Computed values

LDA gives a (100) slab of ZrBaN2 in P4/nmm, no. 129 (thickness t = 4.1 Å) a computed smallest direct gap of 1.804 eV. Experimentally, bulk ZrBaN2 (P4/nmm) has a smallest direct gap of 1.99 eV (298 K, diffuse reflectance).

HSE06+D3 predicts that an atomically thin sheet of SiSe2 in P-4m2, no. 115 (1 layer thick) has a computed smallest direct gap of 2.546 eV and a hole mass (harmonic mean over directions) of 0.504 m_e.